Simulation summary

Q: What does MACE-MPA-0+D3(BJ) (machine-learned potential) give for Al1 Ga2 O6 Sc1 (C2/m) (remark: without LO-TO splitting)?
A: The highest phonon wavenumber at q = 0 (without LO–TO splitting) is 711 cm^-1.

Q: What does PET-OMAD-S (machine-learned potential) give for Au1 Ca1 Si1 (Pmma)?
A: The lowest ω_opt(Γ) (< 0 if imaginary) is 48.10 cm^-1.

Q: What does HSE06 give for Al1 B2 In1 P4 (Pmm2) (P = 10 GPa)?
A: The lowest ω_opt(Γ) (< 0 if imaginary) is 83.97 cm^-1.

Task: estimate the PBEsol result for ZnSe (R3m) (+1% biaxial strain in the (0001) plane) (remark: without LO-TO splitting).
Answer: highest phonon wavenumber at q = 0 (without LO–TO splitting) 232 cm^-1
Experiment gives unstrained ZnSe (zinc blende, F-43m) a highest zone-centre phonon of 205 cm⁻¹ (powder, 300 K, Raman scattering).

Task: estimate the r2SCAN result for Ba2 La1 O6 Zr1 (C2/m) (-2.4% uniaxial deformation along [010], cell otherwise fixed).
Answer: average distance from each atom to its closest neighbor 2.230 Å, shortest Zr nearest-neighbour distance 2.084 Å and distance from Zr to its farthest first-shell neighbor 2.108 Å

Q: What does HSE06 give for Mg4 S1 Se3 (Pm-3m)?
A: The computed band gap is 2.80 eV.

Task: estimate the HSE06 result for Cd2 Hg2 S5 Zn1 (R3m).
Answer: cell volume per atom 24.6 Å3/atom

Task: estimate the WC result for Ba2 Bi1 O6 Sc1 (R-3).
Answer: computed direct gap Eg,dir 1.400 eV

Task: estimate the r2SCAN+D3(BJ)-ATM result for CdGa2Se3Te (P1).
Answer: mean electronic dielectric constant ε∞ 7.068 and static refractive index n(0) averaged over directions 2.659

Q: What does PBEsol give for Ru1 Y2 Zn2 (I4/mmm)?
A: The c-axis resistivity scaling figure of merit (ρ0λ) is 10.28 10⁻¹⁶ Ω m², the Poisson's ratio (Voigt–Reuss–Hill average) is 0.316, the longitudinal wave speed cL in a polycrystal is 4.331 km s⁻¹, the vt (polycrystal) is 2.247 km s⁻¹ and the Debye temperature derived from elastic moduli is 278.5 K.

Task: estimate the HSE06 result for Hg1 Mn3 Se1 Te3 (P3m1) (remark: not the ground state).
Answer: computed band gap 0.94 eV

Task: estimate the HSEsol result for NbGa3 (I4/mmm) (+1.6% uniaxial strain along [001]) (remark: without LO-TO splitting).
Answer: highest phonon wavenumber at q = 0 (without LO–TO splitting) 260 cm^-1

Q: What does HISS give for Bi1 Ni6 V1 (P4/mmm) ((001)-plane biaxial strain: -3%, cell clamped out of plane)?
A: The density of states N(E) averaged over approximately EF ± 0.2 eV is 0.431 states/eV per atom, the energy relative to the unstrained structure is 32.23 meV per atom and the mean in-plane normal stress in the tension-positive convention is -15.68 GPa.

Task: estimate the r2SCAN result for CsLiO2Cl (Cm).
Answer: cell volume per atom 23.6 Å3/atom

Q: What does PBEsol give for Ca1 Mg2 Se3 Te3 Y3 (Cm)?
A: The computed band gap is 0.00 eV.

Task: estimate the PET-OMat-S (machine-learned potential) result for Ga1 Li1 S2 (I-42d) (remark: without LO-TO splitting).
Answer: highest phonon wavenumber at q = 0 (without LO–TO splitting) 367 cm^-1